Calculated properties

Ho<sub>2</sub>O<sub>2</sub>Te (holmium oxytelluride) [#139] | r2SCAN+rVV10 | formation enthalpy: -3.4 eV/atom
NH<sub>4</sub>RbAg<sub>2</sub>Cd<sub>2</sub>I<sub>8</sub> [#16] | r2SCAN+rVV10 | density: 4.72 g/cm3 | E<sub>coh</sub>: 2.63 eV/atom
BaPbF<sub>6</sub> (barium hexafluoroplumbate) [#148] | r²SCAN | volume per atom: 15 Å3/atom; vs measured: BaPbF6 (R-3m): volume = 15.08 Å³/atom (diffraction)
SrCs<sub>2</sub>SiO<sub>4</sub> [#11] | HSE | theoretical smallest direct gap: 5.26 eV
AlCoPt<sub>2</sub>(221) slab [#123] | r²SCAN | surface energy σ: 2.0 J/m²
AgNiO2 [P21/m] | r²SCAN | site magnetic moment (max.): 0.87 μB | J<sub>s</sub>: 0.00 T | magnitude of the spin polarisation of the Fermi-level density of states: 0.00 % | energy advantage of parallel spin alignment over the best alternative arrangement: -5 meV per magnetic atom; vs measured: AgNiO2 (2H hexagonal, charge-ordered sqrt3 x sqrt3 cell, P6322): ordered moment = 1.522 μB (for Ni, 4 K, neutron powder diffraction)
Ni<sub>3</sub>Ca<sub>2</sub>Sr [#12] | r2SCAN+rVV10 | theoretical band gap: 0.0 eV
ZrMg<sub>2</sub>Sr<sub>12</sub>As<sub>8</sub>Te<sub>4</sub> [#3] | HSEsol | formation enthalpy: -1.4 eV/atom